Calculated properties

According to WC, Ba2ZrTiO6 (Pmm2) (+1.5% uniaxial strain along [001], other dimensions held) (remark: doubtful) has a hole mass (harmonic mean over directions) of 1.276 m_e.

According to PW91, high quartz (SiO$_{2}$) (uniaxially strained by -2.4% along [1$\bar{1}$00]) (remark: doubtful) has a hole mass (harmonic mean over directions) of 2.526 m_e.

According to DFT (LDA), InAl$_{2}$AsP$_{2}$ (Cm, No. 8) has a hole mass (harmonic mean over directions) of 0.238 m_e.

According to LDA+U, ordered PbHf$_{0.5}$Ti$_{0.5}$O$_{3}$ (P4mm, No. 99) has a hole mass (harmonic mean over directions) of 0.485 m_e.

At the DFT-r2SCAN level, cubic SrSnO$_{3}$ (Pm$\bar{3}$m, No. 221) (P = 16 GPa) (remark: doubtful) shows a hole mass (harmonic mean over directions) of 0.965 m_e.

According to DFT-r2SCAN, Cs2TaNbO6 (P4/mmm) (remark: doubtful) has a hole mass (harmonic mean over directions) of 0.611 m_e.

At the DFT-PBEsol level, YScInN3 (C2/m) (at 8 GPa) shows a hole mass (harmonic mean over directions) of 0.551 m_e.

At the DFT-PBEsol level, ordered In$_{0.2}$Ga$_{0.4}$Al$_{0.4}$P (R3m, No. 160) (+1.5% equibiaxial strain in (11$\bar{2}$0)) shows a hole mass (harmonic mean over directions) of 0.293 m_e, an energy relative to the unstrained cell of 4.839 meV/atom and a mean in-plane stress, positive in tension of 2.460 GPa.

According to DFT (LDA), cubic perovskite CsCaF$_{3}$ (Pm$\bar{3}$m, No. 221) (+2% equibiaxial strain in (001)) (remark: doubtful) has a hole mass (harmonic mean over directions) of 3.549 m_e.

At the DFT-r2SCAN level, In4S3Se3 (R32) (remark: doubtful: the gap is so narrow that the bands may be inverted) shows a hole mass (harmonic mean over directions) of 0.800 m_e.

According to rev-vdW-DF2, WMo3Te8 (Imm2) (-1% biaxial strain in the (010) plane) has a hole mass (harmonic mean over directions) of 0.669 m_e, an energy relative to the unstrained cell of 2.553 meV/atom and a mean in-plane stress, positive in tension of -1.571 GPa.

Measurements on CuCl (F-43m) find a hole mass of 2 m_e (experimental value from a literature table). According to PBE+D3, wurtzite CuCl has a hole mass (harmonic mean over directions) of 0.902 m_e.

According to LAK, Al$_{2}$B$_{4}$N$_{3}$P$_{3}$ (Amm2, No. 38) has a hole mass (harmonic mean over directions) of 0.669 m_e.

According to GFN1-xTB (tight binding), ordered WS$_{1.75}$Te$_{0.25}$ (P3m1, No. 156) (uniaxially strained by +1.5% along [11$\bar{2}$0]) (remark: doubtful) has a hole mass (harmonic mean over directions) of 0.711 m_e.

At the DFT-r2SCAN level, SnWO5 (I4mm) (on the lattice of TiWO5) (remark: doubtful) shows a hole mass (harmonic mean over directions) of 1.401 m_e.

At the DFT-PBEsol level, Cs$_{2}$HgS$_{2}$ (Pbam, No. 55) ((010) biaxial strain, ε$_{∥}$ = +2.4%, ε$_{⊥}$ = 0) (remark: doubtful) shows a hole mass (harmonic mean over directions) of 3.208 m_e.

According to DFT-PBEsol, rhombohedral LaAlO3 (R-3c) (+3% biaxial strain in the (11-20) plane) has a hole mass (harmonic mean over directions) of 1.313 m_e, an energy relative to the unstrained cell of 21.55 meV/atom and a mean in-plane stress, positive in tension of 10.81 GPa.

At the DFT-PBEsol level, ordered Li$_{2}$ZrSi$_{0.5}$Ge$_{0.5}$O$_{5}$ (P$\bar{4}$m2, No. 115) (remark: doubtful) shows a hole mass (harmonic mean over directions) of 1.304 m_e.

At the vdW-DF-cx level, a sheet of Pb2SSe (+2% biaxial strain in its plane) (remark: doubtful) shows a hole mass (harmonic mean over directions) of 0.225 m_e.

According to DFT-PBEsol, TiSiO$_{4}$ (P2, No. 3) ((100) biaxial strain, ε$_{∥}$ = +3%, ε$_{⊥}$ = 0) (remark: doubtful) has a hole mass (harmonic mean over directions) of 2.140 m_e.

According to DFT-PBE, Sr$_{2}$H$_{3}$I (P$\bar{3}$m1, No. 164) (uniaxially strained by +1% along [1$\bar{1}$00]) has a hole mass (harmonic mean over directions) of 0.334 m_e, an energy relative to the unstrained cell of 0.261 meV/atom and a uniaxial stress, positive in tension of 0.459 GPa.

At the DFT-PBE level, CaCd$_{2}$P$_{2}$ (P$\bar{3}$m1, No. 164) shows a hole mass (harmonic mean over directions) of 0.173 m_e.

According to DFT-PBE, ordered Al$_{0.75}$Ga$_{0.25}$As (R3m, No. 160) has a hole mass (harmonic mean over directions) of 0.176 m_e.

At the DFT-PBEsol level, KLaTi2O6 (P4/mmm) (+2.4% shear strain between [100] and [001]) (remark: doubtful) shows a hole mass (harmonic mean over directions) of 1.184 m_e.

According to revPBE, hexagonal Y$_{2}$O$_{3}$ (P$\bar{3}$m1, No. 164) ((0001) biaxial strain, ε$_{∥}$ = +1%, ε$_{⊥}$ = 0) has a hole mass (harmonic mean over directions) of 0.937 m_e, an energy relative to the unstrained cell of 2.508 meV/atom and a mean in-plane stress, positive in tension of 3.406 GPa.

At the DFT-PBE level, half-Heusler TaFeSb shows a hole mass (harmonic mean over directions) of 0.954 m_e, a shear modulus (Hill average) of 89.04 GPa, a Young's modulus (Hill average) of 228.4 GPa, an elastic constant C11 of 326.2 GPa and an elastic constant C12 of 99.61 GPa.

At the SCAN level, ordered CaZr$_{0.5}$Hf$_{0.5}$O$_{3}$ (P4mm, No. 99) (remark: doubtful) shows a hole mass (harmonic mean over directions) of 1.636 m_e.

According to PBE+D3(BJ), a two-dimensional structure of BiSbSeTe$_{2}$ (uniaxial strain of +4.5% in the sheet plane, transverse to the shortest primitive vector) has a hole mass (harmonic mean over directions) of 0.397 m_e, an energy relative to the unstrained cell of 11.37 meV/atom and a uniaxial stress, positive in tension of 2.634 N/m.

According to DFT (LDA), ZnSiN2 (P21/c) (-1.5% biaxial strain in the (001) plane) (remark: doubtful) has a hole mass (harmonic mean over directions) of 1.658 m_e.

According to DFT-PBE, MgCo$_{2}$O$_{4}$ (Pmmn, No. 59) (remark: doubtful) has a hole mass (harmonic mean over directions) of 3.330 m_e.

At the PBE+SOC level, Ga3AlO6 (Cm) (-0.5% biaxial strain in the (100) plane) shows a hole mass (harmonic mean over directions) of 3.392 m_e.

According to DFT-PBE, NaScTi2O6 (I-42m) has a hole mass (harmonic mean over directions) of 1.046 m_e.